First-principles data

When the Cl_O defect (next to 1 Hf and 1 Zr) in Ba2ZrHfO6 (P4/mmm, no. 123) (16.7% Cl substitution) is calculated with HSE03, the computed widest DOS gap near the Fermi level EF is 3.057 eV and the computed energy separation between the highest filled and lowest empty states is 0.000 eV. When a two-dimensional crystal of zirconium nitride bromide (Pmmn, no. 59) (2-layer stack) is calculated with r²SCAN+D3(BJ), the average distance from each atom to its closest neighbor is 2.347 Å, the z_max − z_min of the atomic positions is 14.67 Å and the mean interlayer distance is 8.716 Å. When D023-ZrGa3(1 0 0) (10.0 Å thick layer) is calculated with r2SCAN, the computed band gap is 0.00 eV. We ran PBE on the As_Ge defect (next to 3 Ir and 6 Pd) in IrPdGe (P31m, no. 157) (substituted fraction x = 1/9) and found that its substitution energy is 0.09 eV. When the (110) surface of MgIr2Si (Fm-3m) (8.4 Å film) is calculated with LDA, the work function is 4.76 eV. When the Na_Mg defect (12-fold site) in Mg3Al2N4 (C2/c, no. 15) (16.7% Na substitution) is calculated with PBE, the cell length a is 10.14 Å, the lattice constant b is 7.193 Å, the cell length c is 5.610 Å, the mean dopant-site bond length (CN = 12) is 2.502 Å and the per-atom volume change ΔV/V0 is 2.869 %. We ran PET-OMAD-S (machine-learned potential) on the (11-20) surface of HgZnSeTe (R3m) (6.4 Å film) and found that its E_surf is 0.17 J m-2. We ran PBEsol0 on ZrTi3O8 (C222) and found that its computed widest DOS gap near the Fermi level EF is 4.443 eV and its computed energy separation between the highest filled and lowest empty states is 4.443 eV. We ran PBEsol on Zn2SSe (P3m1, no. 156) and found that its cell length a is 3.882 Å and its cell length c is 19.08 Å. When Al4P2AsSb(11-20) (R3m, no. 160) (4.0 Å thick layer) is calculated with HSEsol, the CBM depth below vacuum is 3.58 eV. We ran HSE06 on the As_Bi defect (site 1 of 2) in Bi2Sb2SeTe5 (Cm, no. 8) (substituted fraction x = 1/6) and found that its computed widest DOS gap near the Fermi level EF is 0.309 eV and its computed energy separation between the highest filled and lowest empty states is 0.309 eV. When Cs2SnBr2I4 (Imm2) is calculated with PET-OMat-S (machine-learned potential) (remark: without LO-TO splitting), the top zone-centre optical mode is 175 cm^-1. We ran LDA on Sn substituting for Al (next to 3 C and 2 O) in Al2CO (P-6m2) (1 in 16) (remark: doubtful) and found that its total magnetic moment per cell is 0.257 μB and its maximum site-projected spin moment is 0.056 μB. When a two-dimensional crystal of BiSbS3 (Cm, no. 8) (2-layer stack) is calculated with r2SCAN, the effective mass of electrons is 0.32 m_e. When a two-dimensional crystal of Sb4S3Se3 (Pm, no. 6) (1-layer-thick film) is calculated with HSE06+D3(BJ), the computed band gap is 1.57 eV. As measured, Sb4S3Se3 (alloy, Pnma) has a band gap of 1.33 eV (nanostructure, optical absorption). When otavite (cadmium(II) carbonate) is calculated with PBEsol, the effective mass of electrons is 0.58 m_e. We ran HSE06 on CuAu-ordered AlGaAs2 (P-4m2) (remark: doubtful: it includes the strain energy of another functional's geometry) and found that its energy of mixing ΔE_mix (reference states: GaAs and AlAs, both in space group F-43m) is 1.752 meV/atom. We ran PBEsol on La2FeO2S2(0 1 0) (C2/m, no. 12) (5.8 Å thick layer) and found that its maximum site-projected spin moment is 3.253 μB. We ran PBE+D3(BJ) on AgInCl4 (P-1, no. 2) and found that its mean atomic volume is 25.1 Å^3/atom. We ran LDA on C substituting for N (site 6 of 6) in Hf3ZrTi2N6 (Pm) (1 in 12) and found that its density of electronic states g(E) within roughly 0.4 eV on either side of the Fermi level is 0.347 states/eV per atom. When the (100) surface of RuO2 (P42/mnm) (11.2 Å film) is calculated with PBEsol, the average distance from each atom to its closest neighbor is 1.918 Å, the slab thickness between the outermost nuclei is 10.89 Å and the shortest interatomic contact is 1.888 Å. We ran PBE on Tl3AsSe3 (R3m) and found that its formation energy is -0.30 eV per atom. We ran PBEsol on a (11-20)-oriented slab of MgZnO2 (approx. thickness: 8 Å, orientation: {110} (parent cubic basis), substitution: Hg for outermost Zn) and found that its ionization potential (IP) is 4.98 eV. When rock-salt vanadium(IV) carbide is calculated with optB88-vdW, the computed band gap is 0.00 eV. Experimentally, it has a band gap of 0 eV (NaCl type, a metal, no gap).